DFT results

We ran r²SCAN+D3(BJ) on C<sub>6</sub>Cl<sub>2</sub>N<sub>2</sub>S<sub>4</sub> (P2<sub>1</sub>/c, No. 14) (at p = 2 GPa) and found that its cell volume per atom is 15.0 Å^3/atom. Experiment gives C6Cl2N2S4 (P21/c) at ambient pressure a volume of 16.90 Å³/atom (293 K, diffraction).

We ran r2SCAN meta-GGA on Au<sub>5</sub>Co<sub>4</sub> (I4/mmm, No. 139) (FM ordering) and found that its net magnetization is 0.90 μB/atom.

We ran HISS+SOC on AlNiLa (C2/m, No. 12) (under +3.38% shear between [010] and [100]) and found that its mean density of states in a window of roughly ±0.2 eV centred on E<sub>F</sub> is 0.357 states/eV per atom, its E<sub>strained</sub> − E<sub>unstrained</sub> is 4.061 meV per atom and its shear stress is 1.862 GPa.

When β-lead dioxide ((001) in-plane biaxial strain of +3%, no out-of-plane cell relaxation) is calculated with r2SCAN meta-GGA, the avg. NN distance r<sub>NN</sub> is 2.200 Å, the smallest first-neighbour distance of lead is 2.200 Å and the maximum distance from Pb to its first-shell neighbors is 2.248 Å.

We ran DFT (PBEsol) on Ti<sub>3</sub>TaP<sub>2</sub> (I4mm, No. 107) and found that its K<sub>0</sub> is 186 GPa.

When Ga2AlAs3 (Cm) is calculated with PET-OMat-S+D3(BJ) (machine-learned potential), the minimum optical phonon frequency ω<sub>min</sub> at the Γ point (imaginary modes negative) is 55.99 cm⁻¹.

When PbWS2Se2 (P-3m1) is calculated with DFT-LDA (remark: doubtful: it includes the strain energy of another functional's geometry), the ΔH<sub>f</sub> is -0.13 eV/atom.

When Pt<sub>2</sub>Pb<sub>2</sub>SSe<sub>3</sub> (P4mm, No. 99) is calculated with DFT-LDA, the cell volume per atom is 21.3 Å^3/atom.

We ran MS1 on MgHgSn2O6 (R3) and found that its hole effective mass m<sub>h</sub>* harmonically averaged over directions is 2.061 m_0.

When Ba<sub>2</sub>TeSe (P4/mmm, No. 123) is calculated with AM05, the calculated minimum direct band gap is 0.913 eV.

We ran r2SCAN meta-GGA on β-beryllium nitride (+3% biaxial strain parallel to (0001)) and found that its m<sub>e</sub>* is 0.35 m_0.

When CdAu<sub>2</sub>Te<sub>2</sub> (P2<sub>1</sub>/m, No. 11) (using the In<sub>2</sub>CdTe<sub>2</sub> cell parameters) is calculated with DFT (PBEsol), the mean density of states in a window of roughly ±0.2 eV centred on E<sub>F</sub> is 0.659 states/eV per atom.

When PdSe<sub>5</sub>SF<sub>2</sub> (P1, No. 1) is calculated with r²SCAN+rVV10 (remark: doubtful), the m<sub>e</sub>* is 0.98 m_0.

We ran SevenNet-0+D3(BJ) (machine-learned potential) on In<sub>2</sub>AlSe<sub>3</sub> (P1, No. 1) (uniaxially strained by +1.2% along [010]) and found that its cell volume per atom is 28.2 Å^3/atom.

When AlPtCoRu (F-43m, No. 216) is calculated with SOGGA, the calculated electronic band gap is 0.00 eV.

We ran r2SCAN meta-GGA on AlIn<sub>2</sub>Sc<sub>2</sub>N<sub>5</sub> (R-3m, No. 166) (R-3m configuration, 25% heteroatomic pairs) and found that its crystal density is 6.109 g/cc, its avg. NN distance r<sub>NN</sub> is 2.220 Å, its a is 3.185 Å and its c-axis lattice parameter is 77.32 Å.